Calculated properties

PET-MAD-S 1.6 (machine-learned potential) run on Al2As4BGa in Cm, at 2 GPa finished: volume per atom = 20.2 Å³/atom
EAM (force field) run on Co3Fe in C2/m finished: volume per atom = 11.2 Å³/atom
SevenNet-0 (machine-learned potential) run on Cr3Hf2N6Zr in Amm2 finished: volume per atom = 10.5 Å³/atom
PBE+D3(BJ) run on OSb2SeTe in R3m finished: volume per atom = 23.2 Å³/atom
GGA-PBEsol run on F2N2PbV in Pm finished: volume per atom = 13.9 Å³/atom
SevenNet-l3i5 (machine-learned potential) run on Ti4Cr2AlSn in R-3m finished: volume per atom = 15.8 Å³/atom
r²SCAN run on Ag12SbSn3 in Pmm2 finished: volume per atom = 19.0 Å³/atom
PET-OMAD-S (machine-learned potential) run on Al2Os in I4/mmm, +0.8% biaxial strain in the (001) plane finished: volume per atom = 13.9 Å³/atom
GFN1-xTB (tight binding) run on AsIn4P2Sb in R3m finished: volume per atom = 28.6 Å³/atom
GGA-PBE run on Cd2Mg3S3Se3Zn in Cm, -1.5% uniaxial strain along [010] finished: volume per atom = 25.1 Å³/atom
SevenNet-l3i5 (machine-learned potential) run on KLiO6Ta2 in R32 finished: volume per atom = 12.4 Å³/atom
r²SCAN run on CdGe2O7Sn in C2 finished: volume per atom = 13.0 Å³/atom
PBE+U run on HfLa3Ni5O14 in P321 finished: volume per atom = 13.4 Å³/atom
r²SCAN run on AlAuCu2 in Fm-3m, at 5 GPa finished: volume per atom = 13.3 Å³/atom
GGA-PBE run on HfNb4N5 in I4/mmm, at 12 GPa finished: volume per atom = 10.6 Å³/atom
ADP (force field) run on TaCu in R-3m, +0.75% biaxial strain in the (0001) plane (remark: doubtful: it relaxed to a cell whose proportions differ from the given one's by over 8%) finished: volume per atom = 16.2 Å³/atom
GGA-PBEsol run on FeNa4O3 in Cc, +2% uniaxial strain along [001] finished: volume per atom = 15.0 Å³/atom [measured: unstrained FeNa4O3 (Cc): volume = 14.99 Å³/atom (diffraction)]
PET-OMat-S (machine-learned potential) run on Hf2N7Zr5 in C2/m, C2/m order with 33% unlike pairs finished: volume per atom = 12.0 Å³/atom
GGA-PBE run on Mo2NiW in Cmm2 finished: volume per atom = 14.7 Å³/atom
revPBE+D3(BJ) run on calcium monosulfide in P6_3/mmc finished: volume per atom = 27.2 Å³/atom [measured: CaS (Fm-3m): volume = 23.03 Å³/atom (diffraction)]
LDA run on B1 caesium fluoride, +4.5% biaxial strain in the (001) plane finished: volume per atom = 26.1 Å³/atom [measured: unstrained CsF (Fm-3m): volume = 27.11 Å³/atom (diffraction)]
LDA run on GaInNSb in Pmc2_1, +1% uniaxial strain along [001] finished: volume per atom = 20.8 Å³/atom
PET-OMAD-S (machine-learned potential) run on lithium zinc phosphide in F-43m, +1% biaxial strain in the (001) plane finished: volume per atom = 15.4 Å³/atom [measured: unstrained LiZnP (F-43m): volume = 16.08 Å³/atom (diffraction)]
MACE-MPA-0+D3(BJ) (machine-learned potential) run on aurous bromide in P4_2/ncm finished: volume per atom = 27.5 Å³/atom [measured: volume = 28.02 Å³/atom (diffraction)]